ordered CdSe0.5Te0.5 [P4/nmm] was studied in r²SCAN+rVV10, where its enthalpy of formation equals -0.49 eV per atom. Within HSE, PtRuNiSi3 [Pm] (remark: doubtful: it includes the strain energy of another functional's geometry) is found to have an enthalpy of formation of -0.64 eV per atom. Al7Cu2Pt5 [Cmmm] was studied in AM05 (remark: doubtful: it includes the strain energy of another functional's geometry), where its enthalpy of formation equals -0.76 eV per atom. Within PET-MAD-S 1.6 (machine-learned potential), HgAg2SiSTe3 [Cm] is found to have an enthalpy of formation of -0.20 eV per atom. Cu10Ni5Co [Cmmm] was studied in r²SCAN, where its enthalpy of formation equals 0.07 eV per atom. Within GGA-PBEsol, YLa2O2 [I4/mmm] is found to have an enthalpy of formation of -2.12 eV per atom. Hg2Zn2SSe3 [R3m] was studied in GGA-PBEsol, where its enthalpy of formation equals -0.42 eV per atom. Within DFT-LDA, Ge2Pb3ZnO6 [P4mm] (remark: doubtful: it includes the strain energy of another functional's geometry) is found to have an enthalpy of formation of -1.18 eV per atom. C4HP5 [P21/c] was studied in rVV10, where its enthalpy of formation equals 0.52 eV per atom. Within GGA-PBEsol, Au2InSn [Cm] is found to have an enthalpy of formation of -0.11 eV per atom. Within HSE, MoZrVTe6 [Cm] (remark: doubtful: it includes the strain energy of another functional's geometry) is found to have an enthalpy of formation of -0.50 eV per atom. Ge3In2Te6 [R-3m] was studied in rev-vdW-DF2, where its enthalpy of formation equals -0.16 eV per atom. Within rev-vdW-DF2, BiSeBr [P3m1] is found to have an enthalpy of formation of -0.67 eV per atom. Within HSE, LaYMn4Si4 [Cmmm] (remark: doubtful) is found to have an enthalpy of formation of -0.56 eV per atom. Within PET-OMat-S (machine-learned potential), Si2CP4 [Aea2] is found to have an enthalpy of formation of 0.30 eV per atom. V2Ta3CN4 [P3m1] was studied in BEEF-vdW, where its enthalpy of formation equals -0.87 eV per atom. AuGdOS [Cmme] was studied in r²SCAN, where its enthalpy of formation equals -2.14 eV per atom. AlScIn2O6 [C2/m] was studied in vdW-DF2, where its enthalpy of formation equals -2.60 eV per atom. NaC [Fm-3m] was studied in r²SCAN, where its enthalpy of formation equals 2.54 eV per atom. In the lab, NaC (I41/acd) shows a formation enthalpy of 8.59 kJ/mol (at 298 K, from a table of selected values). GaPdCa [P21/c] was studied in HSE, where its enthalpy of formation equals -0.82 eV per atom. Zn3Mg2SSe4 [R3m] was studied in GGA-PBEsol, where its enthalpy of formation equals -0.89 eV per atom. Al4CdSb4S [R3m] was studied in r²SCAN, where its enthalpy of formation equals -0.38 eV per atom. Ag6CdGa [P4/mmm] was studied in PET-OMat-S (machine-learned potential), where its enthalpy of formation equals -0.04 eV per atom. Pt3Ni [P4/nmm] was studied in optPBE-vdW (remark: doubtful: it includes the strain energy of another functional's geometry), where its enthalpy of formation equals 0.02 eV per atom.